First-principles data

## hexagonal Al6ZrTi2 (#191)
revTPSS results
cell volume per atom: 16.5 Å³/atom

## tetragonal VYO4 (#141)
r2SCAN meta-GGA results
cell volume per atom: 13.3 Å³/atom
experimental value: volume 13.28 Å³/atom (diffraction)

## monoclinic Ca2Sb2O7 (#12)
DFT-LDA results
cell volume per atom: 15.6 Å³/atom
experimental value: Ca2Sb2O7 (Fd-3m): volume 12.27 Å³/atom (diffraction)

## Fr3ScF6 (I4/m)
r2SCAN+SOC results
cell volume per atom: 23.1 Å³/atom

## KLi2Cu3P2 (R-3m)
HSE06 hybrid DFT results
cell volume per atom: 17.9 Å³/atom

## orthorhombic TiHfCo4Si4 (#65)
r2SCAN+rVV10 results
cell volume per atom: 12.7 Å³/atom

## tetragonal Mo3Nb2Ta (#123)
MS-B86bl results
cell volume per atom: 16.5 Å³/atom

## rhombohedral Hg5Se4Te (#160)
DFT (PBEsol) results
cell volume per atom: 29.9 Å³/atom

## orthorhombic Pb4CdS5 (#71)
DFT-LDA results
cell volume per atom: 23.9 Å³/atom

## orthorhombic FeRuZrSi (#44)
HSE06 hybrid DFT results
cell volume per atom: 13.8 Å³/atom

## tetragonal Na2RbBN2 (#139)
r2SCAN meta-GGA results
cell volume per atom: 15.7 Å³/atom

## tetragonal Hg2AgBSe4 (#82)
PET-OMat-S (machine-learned potential) results
cell volume per atom: 25.0 Å³/atom

## In2GaBP3Sb (Amm2)
PET-OMat-S (machine-learned potential) results
cell volume per atom: 22.9 Å³/atom

## TiHfSb (I4/mmm)
r2SCAN meta-GGA results
cell volume per atom: 20.7 Å³/atom

## tetragonal In2PdZr (#123)
r2SCAN+SOC results
cell volume per atom: 19.7 Å³/atom

## tetragonal HgCs2SiSe4 (#121)
r2SCAN+SOC results
cell volume per atom: 32.7 Å³/atom

## tetragonal Zn2W2Nb3Ta (#107)
HSE06 hybrid DFT results
cell volume per atom: 16.5 Å³/atom

## tetragonal Cs2ClBr (#123)
TPSS results
cell volume per atom: 48.2 Å³/atom

## wolframite InTaO4 (P2/c), +1% biaxial strain in the (001) plane
HSE12s results
cell volume per atom: 12.0 Å³/atom
experimental value: unstrained InTaO4 (P2/c): volume 11.98 Å³/atom (diffraction)

## triclinic CdZn4S3Te2 (#1)
r2SCAN meta-GGA results
cell volume per atom: 23.9 Å³/atom

## orthorhombic NiCoPdPt (#74)
HSE06 hybrid DFT results
cell volume per atom: 13.9 Å³/atom

## tetragonal Zn2CdS2Se (#119)
r2SCAN meta-GGA results
cell volume per atom: 22.5 Å³/atom

## trigonal Ni2AlFe3 (#156)
DFT (PBEsol) results
remark: doubtful
cell volume per atom: 10.7 Å³/atom

## cubic AgLi (#227)
DFT (PBEsol) results
cell volume per atom: 16.0 Å³/atom
experimental value: AgLi (Pm-3m): volume 15.90 Å³/atom (diffraction)